{"formula": "BaCaGe4S10", "sg": "#1", "xc": "PBEsol", "theoretical smallest direct gap [eV]": 0.909}
{"formula": "HfZrTi2S8", "sg": "#156", "xc": "LDA", "theoretical smallest direct gap [eV]": 0.329}
{"formula": "ordered Ga0.25Al0.75N", "sg": "#115", "measured": "Ga0.25Al0.75N (alloy, wurtzite, P63mc): band gap 5.25 eV (film, 300 K, deep-UV photoluminescence)", "xc": "PBEsol", "theoretical smallest direct gap [eV]": 3.246}
{"formula": "Cs2SnBrCl3I2", "sg": "Fmm2", "case": "+1% biaxial strain in the (100) plane", "xc": "HSE06", "theoretical smallest direct gap [eV]": 1.889}